{"compound": "Cd1 In2 P4 Si1", "space_group": "I-42m, #121", "method": "DFT (r2SCAN)", "enthalpy of formation [eV/atom]": -0.33}
{"compound": "Mo1 Ru1 V2", "space_group": "P4/mmm, #123", "method": "DFT-PBEsol", "volume per atom [Å^3/atom]": 13.5}
{"compound": "Mg1 Se4 W1", "space_group": "P2/c, #13", "method": "DFT (LDA)", "enthalpy of formation [eV/atom]": -0.43}
{"compound": "Al1 As2 B1 Ga1 N1", "space_group": "Cm, #8", "method": "PET-MAD-S 1.6 (machine-learned potential)", "Debye temperature from elastic wave velocities [K]": 467.4}
{"compound": "Ag1 Ni1 Ti2", "space_group": "P4mm, #99", "method": "DFT (LDA)", "electronic density of states near the Fermi level (within about 0.2 eV) [states/eV per atom]": 0.608, "mean carrier speed at the Fermi energy [10⁵ m/s]": 3.320}
{"compound": "C3 Nb2 Ta1", "space_group": "Immm, #71", "method": "DFT-PBEsol", "enthalpy of formation [eV/atom]": -0.66}
{"compound": "As2 Ga1 In3 N2", "space_group": "Cm, #8", "system": "+0.5% biaxial strain in the (010) plane", "method": "hybrid DFT (HSE06)", "theoretical band-gap energy [eV]": 0.00}
{"compound": "Ba1 Ca1 O8 Sn3", "space_group": "Cm, #8", "method": "DFT-PBEsol", "directionally averaged hole effective mass (harmonic mean) [m_e]": 2.645, "modulus of rigidity (Hill average) [GPa]": 40.20, "Young's modulus (Voigt–Reuss–Hill average) [GPa]": 106.9, "ν_H": 0.329, "polycrystalline P-wave velocity [km s⁻¹]": 5.285}
{"compound": "C1 Sc1 Te1 Y1", "space_group": "P-6m2, #187", "method": "DFT (r2SCAN)", "volume per atom [Å^3/atom]": 20.3}
{"compound": "beta-bismuth tetratitanate", "system": "-1% uniaxial strain along [010]", "method": "DFT-PBEsol", "theoretical band-gap energy [eV]": 2.13, "experiment": "unstrained Bi2Ti4O11 (monoclinic, C2/c): optical gap 3.24 eV (powder, UV-Vis diffuse reflectance)"}
{"compound": "In4 S3 Se1", "space_group": "Cm, #8", "method": "PET-OMAD-S+D3(BJ) (machine-learned potential)", "softest optical mode frequency at q = 0 (negative if unstable) [cm^-1]": 42.08}
{"compound": "NaLi2BiBr6", "space_group": "R3", "method": "hybrid DFT (HSE06)", "volume per atom [Å^3/atom]": 28.6}
{"compound": "YPd", "space_group": "Cmcm", "system": "-2.4% uniaxial strain along [010]", "method": "DFT-PBEsol", "electronic density of states near the Fermi level (within about 0.2 eV) [states/eV per atom]": 0.645, "mean carrier speed at the Fermi energy [10⁵ m/s]": 4.863, "E_strain [meV atom⁻¹]": 3.876, "axial stress under uniaxial loading (tensile positive) [GPa]": -2.511}
{"compound": "As1 Be2 K2 P1", "space_group": "P-6m2, #187", "method": "LDA+SOC", "directionally averaged hole effective mass (harmonic mean) [m_e]": 0.345}
{"compound": "ilmenite-type zinc metastannate", "system": "+3% biaxial strain in the (0001) plane", "method": "GLLB-SC", "theoretical smallest valence-to-conduction band gap at the same k-point [eV]": 3.193, "experiment": "unstrained ZnSnO3 (R-3): band gap 3.7 eV (powder, optical absorption)"}
{"compound": "RuCo2Ga", "space_group": "Fm-3m", "method": "SOGGA", "bulk modulus [GPa]": 228}